DFT results

Within MACE-MPA-0 (machine-learned potential), AgCu3In3 [I4mm] is found to have an average volume per atom of 18.0 Å³/atom.

CoF3 [Pm-3m] was studied in MACE-MPA-0 (machine-learned potential), where its average volume per atom equals 14.5 Å³/atom. When CoF3 (R-3c) is measured, the volume is 12.09 Å³/atom (diffraction).

Within GGA-PBEsol, Na2Li2CaBi2 [R-3m] is found to have an average volume per atom of 26.1 Å³/atom.

Mo2Ti2S3Te5 [P3m1] was studied in r2SCAN+rVV10, where its average volume per atom equals 23.4 Å³/atom.

Within r²SCAN, Mg3ZnPb2S4Se2 [P1] ((001) biaxial strain, ε = +1.5%) is found to have an average volume per atom of 26.7 Å³/atom.

Cd4SnSiO8 [P2/m] was studied in SevenNet-l3i5+D3(BJ) (machine-learned potential), where its average volume per atom equals 12.1 Å³/atom.

Within SevenNet-0 (machine-learned potential), In2Ga2PSb3 [P3m1] ((0001) biaxial strain, ε = -2.4%) is found to have an average volume per atom of 29.9 Å³/atom.

Within PET-OMat-S (machine-learned potential), V3PdCu [I4mm] ((001) biaxial strain, ε = -1.5%) is found to have an average volume per atom of 13.3 Å³/atom.

Within rigid-ion Morse (force field), BaGe4O9 [P321] ((11-20) biaxial strain, ε = -1.6%) (remark: doubtful: the cell isn't fully relaxed) is found to have an average volume per atom of 13.8 Å³/atom. Experiment gives unstrained BaGe4O9 (P3) a volume of 13.17 Å³/atom (diffraction).

RbIrSbO6 [P312] was studied in MACE-MPA-0 (machine-learned potential), where its average volume per atom equals 18.2 Å³/atom.

Within PET-OMat-S+D3(BJ) (machine-learned potential), ZrTeBrI [R3m] is found to have an average volume per atom of 31.2 Å³/atom.

Sc2Pt8As [P4/mmm] was studied in SevenNet-l3i5 (machine-learned potential), where its average volume per atom equals 16.4 Å³/atom.

Within GGA-PBEsol, La4Si2O [I4/mmm] is found to have an average volume per atom of 25.8 Å³/atom.

Within PET-OMAD-S (machine-learned potential), Pb3Hg2S2Te3 [Cm] is found to have an average volume per atom of 28.0 Å³/atom.

BaPbSn2O6 [Amm2] was studied in GGA-PBEsol, where its average volume per atom equals 13.9 Å³/atom.

Ca2Ti2O5 [P4/mmm] was studied in SevenNet-l3i5 (machine-learned potential), where its average volume per atom equals 12.3 Å³/atom.